First-principles data

Nb$_2$Mo$_2$Co$_3$ (P3m1, No. 156) by hybrid DFT (HSE06) => volume 13.6 Å3/atom
Ba4Bi2S (C2/m) by WC => volume 39.6 Å3/atom
orthorhombic perovskite YGaO$_3$ by r2SCAN+D3(BJ) => volume 10.9 Å3/atom
ZrTi2C3 (I4/mmm) by DFT (PBEsol) => volume 10.9 Å3/atom
SrNiZnGe$_2$ (F222, No. 22) by DFT (PBEsol) => volume 18.1 Å3/atom
Sr2HgAsSb (Cmc21) by hybrid DFT (HSE06) => volume 31.3 Å3/atom
HgGaSbTe (R3m) by r2SCAN+D3(BJ) => volume 31.4 Å3/atom
Sc$_2$Te$_3$ (Fddd, No. 70) by PET-OMAD-S (machine-learned potential) => volume 28.5 Å3/atom [lab value: volume 29.41 Å³/atom (298 K, diffraction)]
L12 Fe3Pd (Pm-3m) by MACE-MPA-0 (machine-learned potential) => volume 13.0 Å3/atom [lab value: volume 13.91 Å³/atom (diffraction)]
As$_2$SeSBr$_2$ (Pm, No. 6) by PET-OMat-S+D3(BJ) (machine-learned potential) => volume 25.7 Å3/atom
MgCdHgTe$_3$ (Cm, No. 8) by DFT (PBEsol) => volume 34.0 Å3/atom
TaVMo (P4/nmm, No. 129) by MACE-MPA-0 (machine-learned potential) => volume 15.9 Å3/atom
Rb$_3$RhH$_6$ (Fm-3m, No. 225) by hybrid DFT (HSE06) => volume 16.6 Å3/atom
Na$_2$LiCoH$_6$ (P-3m1, No. 164) by hybrid DFT (HSE06) => volume 10.5 Å3/atom
ScTaGa (P4/nmm, No. 129) by PET-OMat-S (machine-learned potential) => volume 19.7 Å3/atom
Sc$_2$Ni$_6$Si (C2/m, No. 12) by r2SCAN+rVV10 => volume 12.7 Å3/atom
Sc$_3$AsS (P2$_1$/m, No. 11) by PET-MAD-S 1.6 (machine-learned potential) => volume 20.4 Å3/atom
K$_2$SBr$_5$Cl (I4mm, No. 107) by WC => volume 28.8 Å3/atom
Mg$_3$Ni$_2$In$_2$ (R-3m, No. 166) by DFT (PBEsol) => volume 17.3 Å3/atom
monoclinic Cu2GeS3 (Cc) by DFT (PBEsol) => volume 17.9 Å3/atom
LaIrGeN (P4/nmm, No. 129) by r2SCAN+SOC => volume 17.5 Å3/atom
Ba$_2$Ge$_2$AsP$_3$ (C2, No. 5) by DFT (PBEsol) => volume 25.9 Å3/atom
Ni$_4$Zn$_3$Ge (I4/mmm, No. 139) by MACE-MPA-0 (machine-learned potential) => volume 12.2 Å3/atom
SrTiO3 (R-3) by DFT (PBEsol) => volume 13.0 Å3/atom [lab value: SrTiO3 (Pm-3m): volume 11.91 Å³/atom (diffraction)]